DFT results

With WC, we obtain for La2BiTe in I41/amd a DOS within ~0.2 eV of E_F of 0.457 states/eV per atom.
Calculations on the (11-20) surface of HfTa2NbC4 in R3m (6.3 Å film) with DFT (PBEsol) yield a DOS within ~0.2 eV of E_F of 0.406 states/eV per atom.
Calculations on the Oᵢ× defect in monoclinic TeSe₂ in #5 (24-site supercell) with DFT (LDA) yield a theoretical largest energy gap near the Fermi level of 0.552 eV and a theoretical E_LUMO − E_HOMO of 0.552 eV.
With MS-B86bl, we obtain for Si substituting for Sb (site 1 of 3) in Sr2Ni3AuSb4 in C222 (1 in 12) a DOS within ~0.4 eV of E_F of 0.491 states/eV per atom.
Calculations on Ir substituting for Ru (next to 4 Al, 6 Ru and 4 Ta) in TaRu5Al4 in P4/mmm (1 in 20) with DFT (PBEsol) yield a DOS within ~0.4 eV of E_F of 0.548 states/eV per atom.
With hybrid DFT (HSE06), we obtain for cubic ZnCu₃Te₄ in #215 a DOS within ~0.4 eV of E_F of 0.483 states/eV per atom.
Calculations on rhombohedral Co₃Ti(0001) surface in #166 (12.3 Å thin film) with DFT (PBEsol) (remark: doubtful) yield a vacuum work function of 4.86 eV.
With DFT (PBEsol), we obtain for the Ru_Co defect (site 1 of 3) in rhombohedral Al₃NiCo₃ in #160 (8.33% Ru substitution) a unit-cell edge length a of 2.651 Å, a unit-cell parameter c of 41.97 Å, a mean dopant-site bond length (CN = 12) of 2.574 Å and a relative change in mean atomic volume of 1.414 %.
Calculations on trigonal HgPo in #152 with hybrid DFT (HSE06) yield a theoretical minimum vertical band gap of 0.658 eV.
With r2SCAN+rVV10, we obtain for monoclinic PtSnZrS₆ in #8 a mean separation ⟨d⟩ between sulfur and its 3 closest neighbors of 2.517 Å.
With hybrid DFT (HSE06), we obtain for the Hf_Ti defect in orthorhombic TiScMgS₄ in #74 (1 out of 4) an energy of substitution of -0.12 eV.
With hybrid DFT (HSE06), we obtain for orthorhombic PdNb₂ in #69 a DOS within ~0.2 eV of E_F of 0.577 states/eV per atom and a mean Fermi velocity ⟨v_F⟩ of 6.127 10⁵ m/s.
Calculations on cubic Cu₃Si(111) surface in #221 (4.2 Å thin film) with HSE03 yield a DOS within ~0.2 eV of E_F of 0.315 states/eV per atom.
With PBEsol+DMFT, we obtain for Fe3Ni8 in C2/m a max. long-lived d moment (PM state) of 2.466 μB and a largest instantaneous d-shell magnetic moment of 2.709 μB.
Calculations on monoclinic HfO₂(110) surface in #12 (8.9 Å thin film) with TM yield a theoretical minimum vertical band gap of 4.481 eV. As measured, bulk HfO2 (monoclinic, P21/c) has a smallest direct gap of 5.61 eV (powder, 300 K, diffuse reflectance).
Calculations on the Vac_Ni× defect in tetragonal HfNi₂Ge₂ in #139 (25 atoms per supercell, pure elements as reference) with optPBE-vdW (remark: doubtful: it includes the strain energy of another functional's geometry) yield an energy of formation of -0.01 eV.
With DFT (PBEsol), we obtain for the Ga_In defect in tetragonal ordered In₀.₈Al₀.₂As in #82 (1 out of 16) a theoretical E_LUMO − E_HOMO of 0.095 eV.
With BEEF-vdW, we obtain for the Bi_Te defect (site 3 of 3) in trigonal ordered Mg₀.₅Zn₀.₅S₀.₆₂₅Te₀.₃₇₅ in #156 (1 out of 9) (remark: doubtful: the moment doesn't fit the electron count, so bands are partly filled on this k-mesh) a total spin moment per cell of 0.714 μB and a largest local spin magnetic moment μ_spin of 0.201 μB.
With DFT (PBEsol), we obtain for orthorhombic V₂MoZr₃Si₃ in #38 a volume of 16.2 Å3/atom.
With DFT (r2SCAN), we obtain for tetragonal ZnNi₄(110) surface in #87 (11.8 Å thin film) a γ_surf of 2.63 J m-2.
Calculations on a film with its surfaces parallel to the (110) planes of AlNiPt₂Co₂ (with a thickness of about 8 Å) with hybrid DFT (HSE06) (remark: doubtful) yield a vacuum work function of 4.73 eV.
Calculations on tetragonal Cu₄Ni₂Sc in #139 with DFT (r2SCAN) yield a theoretical electronic band gap of 0.00 eV.
With r2SCAN+D3(BJ)-ATM, we obtain for a neutral Al vacancy in Y8GaAl2 in P-1 (33-atom cell) a DOS within ~0.4 eV of E_F of 1.027 states/eV per atom.
Calculations on tetragonal InZn₂Sc₃ in #123 with DFT (LDA) yield a DOS within ~0.2 eV of E_F of 0.831 states/eV per atom.
Calculations on trigonal ordered In₀.₅Ga₁.₅NAs in #156 with DFT (PBEsol) yield a wavenumber of the lowest-lying optical phonon at the Brillouin zone centre (negative if imaginary) of 29.42 cm-1.
Calculations on a 2D slab of monoclinic Sn₃HfS₄Se₄ in #8 (1 monolayer) with HSEsol+SOC yield an E_vac − E_VBM of 6.70 eV.
With HSEsol, we obtain for the (010) surface of InSb3Se6 in P21/m (4.1 Å film) a CBM depth below vacuum of 3.71 eV.
Calculations on orthorhombic PdRb₂O₂(010) surface in #71 (9.2 Å thin film) with DFT (LDA) yield a CBM depth below vacuum of 2.82 eV.
With r2SCAN+SOC, we obtain for rhombohedral Ag₃Pt(11-20) surface in #166 (7.0 Å thin film) a theoretical electronic band gap of 0.00 eV.
With TASK, we obtain for tetragonal NbWSi₂P₂ in #99 a theoretical electronic band gap of 0.00 eV.
With DFT (r2SCAN), we obtain for Nb2Ni3Al in P63/mmc an elastic stiffness constant C33 of 365.2 GPa, an elastic stiffness constant C44 of 79.54 GPa, an isotropic Poisson ratio (VRH) of 0.290, a polycrystalline longitudinal elastic wave velocity v_l of 6.449 km/s, a shear sound speed (polycrystalline) of 3.506 km/s and a θ_D from elastic constants of 491.6 K.
Calculations on a 2D slab of monoclinic ordered WSe₀.₅Te₁.₅ in #10 (2-layer-thick film) with hybrid DFT (HSE06) yield an electron effective mass m* of 0.47 mₑ.